{"compound": "Li2InScSSe3", "space_group": "P1", "system": "on the lattice of Li2InAlSSe3", "method": "HSE06 hybrid DFT", "calculated smallest direct gap [eV]": 3.735}
{"compound": "chalcopyrite CuInS2", "space_group": "I-42d", "method": "r2SCAN meta-GGA", "calculated smallest direct gap [eV]": 0.387, "expt.": "band gap = 1.53 eV (chalcopyrite, single crystal, 300 K, spectroscopic ellipsometry)"}
{"compound": "CsRbLi2Br4", "space_group": "Imm2", "system": "+3.6% shear strain between [100] and [010]", "method": "GGA-PBEsol", "calculated smallest direct gap [eV]": 4.171}
{"compound": "HfCa6S8", "space_group": "Fm-3m", "system": "-3% uniaxial strain along [111]", "method": "SOGGA11-X", "calculated smallest direct gap [eV]": 4.943}
{"compound": "Pb2SrN2", "space_group": "P-3m1", "system": "on the lattice of SrCa2N2", "method": "LAK", "calculated smallest direct gap [eV]": 0.583}
{"compound": "ordered AlSb0.5As0.5", "space_group": "R-3m", "method": "PBE0", "calculated smallest direct gap [eV]": 1.851}
{"compound": "Pb2ZrSnO6", "space_group": "Pm", "system": "-0.75% biaxial strain in the (001) plane", "method": "HSE06@PBE", "calculated smallest direct gap [eV]": 3.902}
{"compound": "Al4Ge4Te3S", "space_group": "Pm", "method": "HSE12", "calculated smallest direct gap [eV]": 1.536}
{"compound": "Al4InAs4Sb", "space_group": "I-4m2", "system": "at 4 GPa", "method": "GGA-PBEsol", "calculated smallest direct gap [eV]": 0.935}
{"compound": "PtHf3S2Se6", "space_group": "P2/m", "system": "+0.5% uniaxial strain along [010]", "method": "HSE06+D3", "calculated smallest direct gap [eV]": 0.945, "energy relative to the unstrained cell [meV/atom]": 0.225, "uniaxial stress, positive in tension [GPa]": 0.664}
{"compound": "SrTi3O7", "space_group": "P21/m", "system": "+1% uniaxial strain along [100]", "method": "evGW0@r2SCAN", "calculated smallest direct gap [eV]": 5.199}
{"compound": "Zr2Hf2PtSe10", "space_group": "P3m1", "system": "+1.5% uniaxial strain along [11-20]", "method": "HSE12s", "calculated smallest direct gap [eV]": 1.371}
{"compound": "C2H6O2S", "space_group": "Cmcm", "method": "optB88-vdW", "calculated smallest direct gap [eV]": 6.441}
{"compound": "Pb4MgS2Se3", "space_group": "R-3m", "method": "BEEF-vdW", "calculated smallest direct gap [eV]": 0.617}
{"compound": "cadmium metasilicate", "space_group": "P21/c", "system": "-2% uniaxial strain along [010]", "method": "HSE06 hybrid DFT", "calculated smallest direct gap [eV]": 4.453, "expt.": "unstrained CdSiO3 (P21/c): band gap = 5.1 eV (powder, 10 K, synchrotron UV-VUV luminescence excitation edge)"}
{"compound": "C6H14F2N2O10Sn2", "space_group": "P-1", "method": "TASK", "calculated smallest direct gap [eV]": 3.670}
{"compound": "indium oxide", "space_group": "Cmc21", "system": "-1.5% biaxial strain in the (001) plane", "method": "GW (G₀W₀@HSE06)", "calculated smallest direct gap [eV]": 3.498, "expt.": "unstrained In2O3 (cubic, Ia-3): band gap = 2.8 eV (direct)"}
{"compound": "C14H16Ag2N6O8", "space_group": "P-1", "method": "GW (G₀W₀@r2SCAN)", "calculated smallest direct gap [eV]": 5.284}
{"compound": "TaLaN2O", "space_group": "Fmmm", "method": "PBE0", "calculated smallest direct gap [eV]": 2.331, "expt.": "TaLaN2O (alloy, Imma): band gap = 2.0 eV (optical measurement)"}
{"compound": "C26H12Se8", "space_group": "P-1", "system": "on the lattice of C26H12S8", "method": "HSE06+D3(BJ)", "calculated smallest direct gap [eV]": 1.827, "hole mass (harmonic mean over directions) [m_e]": 0.793}
{"compound": "C3ClN", "space_group": "P21/m", "system": "at 4.5 GPa", "method": "DFT-LDA", "calculated smallest direct gap [eV]": 3.240}
{"compound": "C2H6Se6", "space_group": "P21/c", "system": "-1.5% uniaxial strain along [010]", "method": "r2SCAN+D3(BJ)", "calculated smallest direct gap [eV]": 0.605}
{"compound": "rhodium diantimonide", "space_group": "P21/c", "system": "-2.4% uniaxial strain along [100]", "method": "HSE06 hybrid DFT", "calculated smallest direct gap [eV]": 0.366}
{"compound": "HAlS2", "space_group": "Pmn21", "method": "rev-vdW-DF2", "calculated smallest direct gap [eV]": 1.747}
{"compound": "ScCa3NSb2", "space_group": "Immm", "system": "+1% uniaxial strain along [010]", "method": "r2SCAN meta-GGA", "remark": "doubtful: the gap is so narrow that the bands may be crossed or inverted", "calculated smallest direct gap [eV]": 0.378}
{"compound": "AlInO3", "space_group": "R3c", "system": "-2% biaxial strain in the (10-10) plane", "method": "GW (G₀W₀@HSE06)", "calculated smallest direct gap [eV]": 4.868}
{"compound": "Pt2SnS2Se4", "space_group": "Cm", "method": "M06-SX", "calculated smallest direct gap [eV]": 1.893}
{"compound": "InZnGeN3", "space_group": "Cc", "method": "HSE06 hybrid DFT", "calculated smallest direct gap [eV]": 2.234, "hole mass (harmonic mean over directions) [m_e]": 0.427}
{"compound": "Sc2CI2", "space_group": "P-3m1", "method": "HSE12s", "calculated smallest direct gap [eV]": 2.024}
{"compound": "BiBa2Li2Sb", "space_group": "Imma", "system": "+1% biaxial strain in the (001) plane", "method": "GW (G₀W₀@r2SCAN)", "calculated smallest direct gap [eV]": 0.902}
{"compound": "Sr2Cu2ZrSe5", "space_group": "C2/m", "system": "+3% uniaxial strain along [010]", "method": "GW (G₀W₀@r2SCAN)", "calculated smallest direct gap [eV]": 0.796}
{"compound": "Rb2Au6SnSi", "space_group": "R3m", "method": "HSE06 hybrid DFT", "remark": "doubtful: the gap is so narrow that the bands may be crossed or inverted", "calculated smallest direct gap [eV]": 0.195}